DFT results

| Formula | Space group | Case | Method | Remark | Result | lab value |
|---|---|---|---|---|---|---|
| Ti5Si2N3 | Immm, no. 71 | - | HSE06 | - | theoretical band gap 0.0 eV | - |
| pyrite-type PdSe2 | - | - | SG4 | - | volume 19 Å³ per atom | PdSe2 (Pbca): volume 21.20 Å³/atom (diffraction) |
| Co3Ni | R-3m, no. 166 | (11-20) facet, 7.3 Å film | vdW-DF-C09 | - | work function 4.2 eV | - |
| MnFeAs | P-62m, no. 189 | (10-10) facet, 16.1 Å film | r²SCAN | - | net magnetic moment 1.7 μB per atom | - |
| Mg6Si2N | Fm-3m | (111) surface, 4.9 Å film | PET-OMat-S (machine-learned potential) | - | surface energy 0.6 J/m² | - |
| Y3Sc4N7 | I4mm, no. 107 | - | HSE06 | - | theoretical widest gap near the Fermi level 0.988 eV; theoretical gap between filled and empty levels 0.988 eV | - |
| BaIr2Sn2 | I4/mmm, no. 139 | (100) facet, 4.4 Å film | PET-OMAD-S (machine-learned potential) | - | surface energy 0.9 J/m² | - |
| Au5ZnSb | P4/mmm, no. 123 | - | LDA | - | density of states within about 0.4 eV of the Fermi level 0.384 states/eV per atom | - |
| LaCrAs2 | R-3m, no. 166 | - | r²SCAN | - | density of states within about 0.2 eV of the Fermi level 0.095 states/eV per atom; spin polarisation near the Fermi level -15.83 %; largest spin moment on one atom 3.232 μB | - |
| InAl3As3Sb | Cm | (010) surface, 10.4 Å film | HSE06 | - | theoretical band gap 1.4 eV | - |
| VO | R-3m, no. 166 | (11-20) facet, 6.6 Å film | HSE06 | doubtful: it includes the strain energy of another functional's geometry | surface energy -0.6 J/m² | - |
| RuAl6 | Cmcm | Cr substituting for Ru, 1 in 4 | GGA-PBEsol | - | density of states within about 0.4 eV of the Fermi level 0.285 states/eV per atom | - |
| Sc2AgGa | P4/mmm, no. 123 | - | HSE06 | - | theoretical band gap 0.0 eV | - |
| Ti4IrAu | P4/mmm, no. 123 | - | MS2 | - | density of states within about 0.4 eV of the Fermi level 0.519 states/eV per atom | - |
| Zr7CrN8 | R-3m, no. 166 | neutral missing zirconium atom (site 1 of 4), 48-atom cell | r²SCAN | - | density of states within about 0.4 eV of the Fermi level 0.270 states/eV per atom; spin polarisation near the Fermi level -8.93 %; net spin moment of the cell 7.348 μB; largest spin moment on one atom 2.409 μB | - |
| CuGa4AlTe8 | P-42m, no. 111 | indium-on-gallium substitution, 1 in 8 | r²SCAN | - | lattice constant a 5.992 Å; lattice constant c 12.06 Å; mean distance from the doped site to its 4 nearest neighbours 2.804 Å; change in volume per atom 1.461 % | - |
| Pt7Ag5 | C2/m, no. 12 | - | GGA-PBEsol | - | formation energy 0.0 eV per atom | - |
| La2AgSn2 | P4/mbm, no. 127 | - | PET-OMat-S (machine-learned potential) | - | lowest optical phonon at the zone centre (negative if imaginary) 13.61 cm⁻¹ | - |
| KLiMgO2 | C2/m, no. 12 | - | LDA | - | theoretical widest gap near the Fermi level 3.739 eV; theoretical gap between filled and empty levels 3.739 eV | - |
| rock-salt YN | - | strontium-on-yttrium substitution, 1 in 27 | GGA-PBEsol | - | substitution energy 3.5 eV | - |
| Al6N5P | P31m, no. 157 | neutral missing nitrogen atom (site 2 of 2), 36-atom cell | GGA-PBEsol | - | net spin moment of the cell 1 μB; largest spin moment on one atom 0.072 μB | - |
| ZrTi2Nb6 | C2/m | (110) surface, 8.3 Å film | WC | doubtful: it includes the strain energy of another functional's geometry | surface energy 2.4 J/m² | - |
| NbRhAu | I4mm, no. 107 | (110) facet, 7.1 Å film | r2SCAN+SOC | - | work function 4.8 eV | - |
| Mn2GeO4 | - | slab model of the (010) surface, about 14 Å thick, with Mg for the outermost Mn | r²SCAN | - | net magnetic moment 1.0 μB per atom | - |